Computed values

DFT (PBEsol) gives a (100)-oriented surface of ScGeSe (space group P4/nmm, #129) (5.5 Å film) a WF of 4.12 eV.
r2SCAN meta-GGA predicts that a (110) film of Pt3Pd2 (about 8 Å thick ({100} on the underlying cubic axes), with Ni for the outermost Pd) (remark: doubtful) has a WF of 5.26 eV.
rev-vdW-DF2 gives the (110) surface of PtAg5 (space group P4/mmm) (4.0 Å film) a WF of 4.96 eV.
r2SCAN meta-GGA gives a (001)-oriented surface of layered perovskite Sr2VO4 (6.3 Å film) a WF of 1.92 eV.
r2SCAN meta-GGA gives a (100)-oriented surface of CaNi2SiAs (space group I4mm, #107) (4.0 Å film) a WF of 4.04 eV.
HSE06 hybrid DFT gives a (10-10)-oriented surface of MgSc4PtCu2 (space group R-3m, #166) (5.4 Å film) a WF of 3.32 eV.
HSE06 hybrid DFT predicts that a (110)-oriented surface of Ir3CuAl4 (space group P4/mmm, #123) (4.2 Å film) has a WF of 4.95 eV.
BEEF-vdW predicts that a (100)-oriented surface of CoPdSi (space group P4/nmm, #129) (14.0 Å film) has a WF of 4.87 eV.
r2SCAN meta-GGA predicts that a (010) film of Sc3Ta2NbC6 (about 14 Å thick ({11-20} on the underlying hexagonal axes), with Zr for the outermost Sc) has a WF of 3.78 eV.
DFT (PBEsol) predicts that the (010) surface of YZr2Ga (space group Cmcm) (10.3 Å film) has a WF of 2.99 eV.
PBEsol+D3(BJ) predicts that a (10-10) slab of CaSn2 (about 12 Å thick) (remark: doubtful) has a WF of 4.37 eV.
HISS predicts that a (110)-oriented surface of TaAuAg (space group P4/nmm, #129) (8.1 Å film) has a WF of 4.34 eV.
r2SCAN meta-GGA predicts that a (001)-oriented surface of BaPtAl2 (space group Cmcm, #63) (7.3 Å film) has a WF of 3.34 eV.
DFT (PBEsol) predicts that a (111)-oriented surface of K2VBr6 (space group Fm-3m, #225) (5.9 Å film) has a WF of 5.47 eV.
TM predicts that the (11-20) surface of La2SbSe (space group R-3m) (11.1 Å film) has a WF of 2.95 eV.
In experiments on TaSe2 (P63/mmc), the work function is 5.5 eV (film, 4 layers, in-situ ultraviolet photoemission). HSEsol predicts that a sheet of TaSe2 (space group R-3m) (4 layers) has a WF of 4.81 eV.
HSE06 hybrid DFT gives a (100)-oriented surface of Hf2Ti4In3 (space group C2/m, #12) (20.7 Å film) a WF of 3.91 eV.
r2SCAN+SOC gives a (010)-oriented surface of Ti2VSi2Ge (space group Cmmm, #65) (12.8 Å film) a WF of 3.82 eV.
mBEEF gives the (100) surface of HfWSi (space group Pnma) (13.8 Å film) a WF of 3.31 eV.
r2SCAN+SOC gives a (100)-oriented surface of Au2AgIn (space group I-4m2, #119) (6.1 Å film) a WF of 4.49 eV.
HSE03+SOC gives a (110)-oriented surface of TaNiAl2 (space group P4/mmm, #123) (4.0 Å film) a WF of 4.37 eV.
r2SCAN meta-GGA gives the (110) surface of CrRuIrGa (space group F-43m) (4.2 Å film) (remark: not the ground state; doubtful) a WF of 4.59 eV.
r2SCAN meta-GGA predicts that the (10-10) surface of CdCN2 (space group R-3m) (5.1 Å film) has a WF of 4.68 eV.
r2SCAN meta-GGA gives a (010)-oriented surface of Zr2VN3 (space group Immm, #71) (6.7 Å film) (remark: doubtful) a WF of 2.41 eV.
HISS gives a (100)-oriented surface of Pd7SnGe2 (space group I4/mmm, #139) (4.0 Å film) a WF of 4.87 eV.
HSE06 hybrid DFT predicts that a (100)-oriented surface of Au5Ag2Al (space group Pbam, #55) (14.0 Å film) has a WF of 4.53 eV.
TASK predicts that the (10-11) surface of Zn2InSb2 (space group P-3m1) (13.4 Å film) has a WF of 4.14 eV.
HSE06 hybrid DFT gives the (010) surface of VS (space group Pnma) (6.3 Å film) a WF of 4.48 eV.
HSE06 hybrid DFT predicts that a (11-20)-oriented surface of Ti2InN (space group R-3m, #166) (6.1 Å film) has a WF of 3.47 eV.
v2-sregTM predicts that a (10-10) film of ScPd2Sn (about 12 Å thick (on the ordered crystal's own axes), with Pt for the outermost Pd) has a WF of 4.07 eV.
r2SCAN meta-GGA gives a (101) slab of Mg5Y (about 13 Å thick ({301} on the underlying tetragonal axes)) a WF of 3.63 eV.
AM05 gives a (101)-oriented surface of Ag3Te2 (space group P-421m, #113) (8.3 Å film) a WF of 5.05 eV.